- Mg-Li-Sn compound MgLiSn [F-43m, no. 216], (110) face, d_slab = 6.7 Å: DFT (PBE) computed bandgap 0.00 eV
- ScInAl2N4 [P3m1], (11-20) surface, 5.0 Å film: DFT (PBEsol) computed bandgap 1.21 eV
- Pb₂TeS [P4/mmm, no. 123]: vdW-DF-cx (remark: doubtful: the gap is so narrow that the bands may be crossed or inverted) computed bandgap 0.11 eV
- wurtzite CdTe [P63mc], (11-20) surface, 9.2 Å film: DFT (PBE) computed bandgap 1.72 eV [expt.: CdTe (P63mc): band gap 1.47 eV (film, UV-Vis absorption)]